Computed values

| Crystal | Space group | Case | Functional | Remark | Result | experimental value |
|---|---|---|---|---|---|---|
| CuHgF5 (copper mercury fluoride) | C2/m | - | r2SCAN+D3(BJ) | - | calculated largest energy gap near the Fermi level 1.441 eV; calculated HOMO-LUMO gap 0.667 eV | - |
| HgGaAlS3Se | P1 | neutral H interstitial, 35-atom cell | DFT-r2SCAN | - | calculated largest energy gap near the Fermi level 2.011 eV; calculated HOMO-LUMO gap 0.000 eV | - |
| NaLa2FeO6 (sodium lanthanum iron oxide) | R-3 | - | r2SCANh | - | calculated largest energy gap near the Fermi level 2.460 eV; calculated HOMO-LUMO gap 2.460 eV; maximum atom-resolved spin moment 2.663 μ_B | - |
| Li2SrSnSe4 (lithium strontium tin selenide) | I-42m | - | DD-RSH-CAM | - | calculated largest energy gap near the Fermi level 3.234 eV; calculated HOMO-LUMO gap 3.234 eV | - |
| MgPb2Se3 (magnesium lead selenide) | P-3m1 | Br_Se center (site 3 of 4), substitution level 1/18 | r2SCAN+rVV10 | - | calculated largest energy gap near the Fermi level 0.226 eV; calculated HOMO-LUMO gap 0.000 eV | - |
| HFeO2 | P1 | neutral O vacancy (site 4 of 4), 32-atom cell | DFT-HSE06 | - | calculated largest energy gap near the Fermi level 3.395 eV; calculated HOMO-LUMO gap 3.395 eV; net spin magnetization integrated over the cell 0.000 μ_B; maximum atom-resolved spin moment 4.124 μ_B | - |
| CdHg5Se2Te4 | Cm | V_Se^{0} center (next to 4 Hg), 36-site supercell | DFT-HSE06 | - | calculated largest energy gap near the Fermi level 0.610 eV; calculated HOMO-LUMO gap 0.610 eV | - |
| ullmannite-type IrSbSe | P213 | - | HLE16 | - | calculated largest energy gap near the Fermi level 0.753 eV; calculated HOMO-LUMO gap 0.753 eV | - |
| alpha-N5P3 | C2/c | O_N center (site 2 of 3), substitution level 1/20 | DFT-HSE06 | - | calculated largest energy gap near the Fermi level 2.380 eV; calculated HOMO-LUMO gap 2.380 eV; net spin magnetization integrated over the cell 1 μ_B; maximum atom-resolved spin moment 0.167 μ_B | N5P3 (amorphous): optical gap 5.1 eV (film, approximate value) |
| AuBaSbTe3 | P21/m | Ba_i^{0} center, 24-site supercell | DFT-HSE06 | - | calculated largest energy gap near the Fermi level 0.236 eV; calculated HOMO-LUMO gap 0.236 eV | - |
| LiInI4O12 | - | Ti substituting for I (site 2 of 2) in a sheet, 1 in 8 | DFT-HSE06 | doubtful | calculated largest energy gap near the Fermi level 3.191 eV | - |
| MgSnZn2O4 (magnesium tin zinc oxide) | Cm | Zn_Sn^{0} center, 32-site supercell | HISS | - | calculated largest energy gap near the Fermi level 2.618 eV; calculated HOMO-LUMO gap 2.618 eV | - |
| chalcopyrite As2CdSi | I-42d | Ga_Cd center, 10% Ga doping | DFT-HSE06 | - | calculated largest energy gap near the Fermi level 1.185 eV; calculated HOMO-LUMO gap 0.000 eV | undoped As2CdSi (I-42d): band gap 1.6 eV |
| Mg3S5Te3Zn5 | P3m1 | - | DFT-PBEsol | - | calculated largest energy gap near the Fermi level 0.317 eV; calculated HOMO-LUMO gap 0.317 eV | - |
| Ga3N2P | I-4m2 | V_Ga^{0} center (next to 4 N), 30-site supercell | TASK | - | calculated largest energy gap near the Fermi level 1.106 eV; calculated HOMO-LUMO gap 0.000 eV | - |
| monoclinic Ba2MgO7Si2 | - | - | DFT-HSE06 | - | calculated largest energy gap near the Fermi level 6.251 eV; calculated HOMO-LUMO gap 6.251 eV | Ba2MgO7Si2 (phase not stated): band gap 7.44 eV (approximate, host of Eu-doped phosphor, photoluminescence excitation) |
| Al7PSb6 | I-4m2 | B_Al center (site 1 of 4), substitution level 1/14 | SCAN | - | calculated largest energy gap near the Fermi level 1.024 eV; calculated HOMO-LUMO gap 1.024 eV | - |
| LiNbO3-type O3TiZn | - | Mn_Ti center, substitution level 1/8 | RS-DDH | - | calculated largest energy gap near the Fermi level 3.664 eV; calculated HOMO-LUMO gap 3.664 eV; net spin magnetization integrated over the cell 3 μ_B; maximum atom-resolved spin moment 2.702 μ_B | undoped O3TiZn (R-3): band gap 3.1 eV |
| Ba3NiO4 (barium nickel oxide) | R-3c | Ti_Ni center, substitution level 1/4 | DD-RSH-CAM | doubtful | calculated largest energy gap near the Fermi level 2.704 eV | - |
| CsO3P | Pnma | - | DFT-r2SCAN | - | calculated largest energy gap near the Fermi level 5.595 eV; calculated HOMO-LUMO gap 5.595 eV | - |
| zircon-type HfO4Si | - | vanadium at the silicon position, substitution level 1/8 | DFT-HSE06 | doubtful | calculated largest energy gap near the Fermi level 2.705 eV | undoped HfO4Si (amorphous): band gap 6.0 eV |
| B2K2S7 | P-1 | Sr_K center, substitution level 1/8 | DFT-r2SCAN | doubtful | calculated largest energy gap near the Fermi level 1.051 eV | - |
| ordered AlP0.5As0.5 | P3m1 | V_As^{0} center (site 4 of 4), 64-site supercell | DFT (LDA) | doubtful: the moment doesn't fit the electron count, so bands are partly filled on this k-mesh | calculated largest energy gap near the Fermi level 0.453 eV; calculated HOMO-LUMO gap 0.000 eV | - |
| AgFRaS | P4/nmm | Cd_Ag center, substitution level 1/8 | optB88-vdW | - | calculated largest energy gap near the Fermi level 1.099 eV; calculated HOMO-LUMO gap 0.000 eV | - |